{"formula": "rock-salt calcium monoselenide(001) surface", "sg": "Fm-3m, #225", "case": "8.8 Å slab", "xc": "PBEsol", "surface formation energy [J/m2]": 0.43}
{"formula": "defect chalcopyrite zinc aluminum selenide", "case": "neutral point defect V_Al (site 1 of 2), 35-atom supercell", "xc": "PBE", "average outward displacement of the defect's nearest neighbors [Å]": -0.021, "maximum atomic displacement in the host lattice [Å]": 0.071}
{"formula": "NbSTe", "sg": "P-6m2", "case": "N substituting for S, 1 in 8", "xc": "vdW-DF2", "remark": "doubtful", "average DOS within approximately ±0.4 eV of the Fermi level [states/eV per atom]": 0.828}
{"formula": "Cd5SeTe4(010) surface", "sg": "R3m, #160", "case": "9.1 Å slab", "xc": "PBEsol", "electron affinity (EA) [eV]": 3.98}
{"formula": "TaPtSe4", "sg": "P-3m1, #164", "case": "neutral point defect Se_Pt, 24-atom supercell", "xc": "rev-vdW-DF2", "average outward displacement of the defect's nearest neighbors [Å]": 0.125, "maximum atomic displacement in the host lattice [Å]": 0.127}
{"formula": "Na3InCo2O6", "sg": "C2/m, #12", "xc": "PBEsol", "transverse acoustic velocity vT in polycrystalline form [km/s]": 3.652, "elastic Debye temperature θD [K]": 554.8}
{"formula": "CaAgP", "sg": "P-62m, #189", "xc": "PBEsol", "a [Å]": 6.923, "lattice constant c [Å]": 4.144, "density [g/cm^3]": 5.181, "⟨dNN⟩ [Å]": 2.718, "average bond length from P to its 9 closest atoms [Å]": 2.812, "measured": "a = 7.043, c = 4.161 Å (hexagonal ordered-Fe2P type, 300 K, powder XRD)"}
{"formula": "L10 CoPt(110) surface", "sg": "P4/mmm, #123", "case": "11.3 Å slab", "xc": "PBE", "average DOS within approximately ±0.2 eV of the Fermi level [states/eV per atom]": 1.256, "maximum site-projected spin moment [μ_B]": 2.041}
{"formula": "Pd2Si", "sg": "I4/mmm", "case": "neutral Si-on-Pd antisite, under +1.5% of biaxial strain in the (001) plane, 24-atom cell, Si-rich", "xc": "LDA", "remark": "doubtful: it includes the strain energy of another functional's geometry", "formation enthalpy [eV]": 0.83}
{"formula": "Al4SbAs3", "sg": "P-43m, #215", "case": "point defect Se_Sb, substitution level 1/4", "xc": "optB86b-vdW", "remark": "doubtful", "total spin moment per cell [μ_B]": 0.007, "maximum site-projected spin moment [μ_B]": 0.000}
{"formula": "TaGe2", "sg": "P6222", "case": "(0001) surface, 4.5 Å film", "xc": "r2SCAN", "remark": "doubtful: it includes the strain energy of another functional's geometry", "surface formation energy [J/m2]": 1.69}
{"formula": "rock-salt SnSb", "sg": "Fm-3m", "case": "(110) surface, 8.6 Å film", "xc": "MACE-MPA-0 (machine-learned potential)", "surface formation energy [J/m2]": 0.25}
{"formula": "Li6TeO6 (lithium orthotellurate)", "sg": "R-3, #148", "case": "(10-11) surface plane, 5.0 Å slab", "xc": "HSE06@PBE", "calculated VBM–CBM gap [eV]": 4.30}
{"formula": "CoSe", "sg": "P63/mmc", "case": "(10-10) surface, 12.3 Å film", "xc": "LDA", "workfunction [eV]": 5.13}
{"formula": "beta-bismuth(I) iodide", "sg": "C2/m, #12", "case": "point defect S_I (site 2 of 2), substitution level 1/12", "xc": "LDA", "calculated max. energy gap near EF [eV]": 0.387, "calculated HOMO-LUMO gap [eV]": 0.000, "measured": "BiI (C2/m): band gap = 0.14 eV (ARPES on cleaved)"}
{"formula": "SnGeSe4", "sg": "C2/m, #12", "xc": "PBE+D3(BJ)", "cell volume per atom [Å^3/atom]": 23.9}
{"formula": "rock-salt zirconium mononitride(001) surface", "case": "11.4 Å slab", "xc": "LDA", "workfunction [eV]": 2.74, "measured": "ZrN (Fm-3m): work function = 3.9 eV"}
{"formula": "alpha-Bi2Pd(010) surface", "sg": "C2/m, #12", "case": "6.5 Å slab", "xc": "PBE", "average DOS within approximately ±0.2 eV of the Fermi level [states/eV per atom]": 0.515}
{"formula": "V (vanadium metal)", "sg": "Im-3m, #229", "case": "(110) surface plane, 8.5 Å slab", "xc": "PBEsol", "remark": "doubtful: it includes the strain energy of another functional's geometry", "surface formation energy [J/m2]": 2.60, "measured": "V (bcc, Im-3m): mean surface energy = 2.5 J/m²"}
{"formula": "ZnInAlS4", "sg": "R3m", "case": "neutral In-on-Zn antisite, 28-atom cell, from the pure elements", "xc": "PBE", "formation enthalpy [eV]": 1.12}
{"formula": "GeSi5C5Sn", "sg": "P3m1, #156", "xc": "r²SCAN+SOC", "remark": "doubtful: it includes the strain energy of another functional's geometry", "E_form [eV/atom]": 0.17}
{"formula": "FeF2 (ferrous fluoride)", "sg": "P42/mnm, #136", "case": "(001) surface plane, 4.2 Å slab", "xc": "PBE", "remark": "not the ground state", "total magnetic moment per atom [μB per atom]": 1.33}
{"formula": "Ge3Sn(010) surface", "sg": "P21/m, #11", "case": "H-terminated 8.2 Å slab", "xc": "PBEsol", "E_vac − E_VBM [eV]": 4.66}
{"formula": "MnFeAl2Sn2(001) surface", "sg": "P-4m2, #115", "case": "6.0 Å slab", "xc": "PBE", "remark": "doubtful: it includes the strain energy of another functional's geometry", "surface formation energy [J/m2]": 0.84}
{"formula": "CrC (chromium monocarbide)", "sg": "Fm-3m, #225", "case": "substitutional vanadium on the Cr site, substitution level 1/16", "xc": "PBE", "average DOS within approximately ±0.4 eV of the Fermi level [states/eV per atom]": 0.828, "spin polarisation in the vicinity of the Fermi level [%]": 44.17, "total spin moment per cell [μ_B]": 20.41, "maximum site-projected spin moment [μ_B]": 1.311}
{"formula": "NbWS2Se2", "sg": "Cm", "xc": "PBE+D3(BJ)", "average layer-to-layer distance [Å]": 6.027}
{"formula": "Ta5NbN6", "sg": "P-62m", "xc": "PBEsol", "incompressibility [GPa]": 332}
{"formula": "VMoO2", "sg": "P-3m1, #164", "xc": "PBE", "remark": "doubtful", "E_form [eV/atom]": -1.28}
{"formula": "Ni2ZnCu(110) surface", "sg": "Fm-3m, #225", "case": "8.0 Å slab", "xc": "PBE", "remark": "doubtful", "average DOS within approximately ±0.2 eV of the Fermi level [states/eV per atom]": 0.566}
{"formula": "calcite-type ferric borate", "case": "neutral point defect O_i, 40-atom supercell", "xc": "PBE", "total spin moment per cell [μ_B]": 0.000, "maximum site-projected spin moment [μ_B]": 4.087}
{"formula": "theta-tantalum mononitride", "xc": "r2SCAN", "cell volume per atom [Å^3/atom]": 10.8, "measured": "volume = 10.78 Å³/atom (diffraction)"}
{"formula": "rock-salt rubidium fluoride", "sg": "Fm-3m, #225", "xc": "HSE06@PBE", "calculated direct gap Eg,dir [eV]": 7.963, "measured": "band gap = 10.4 eV"}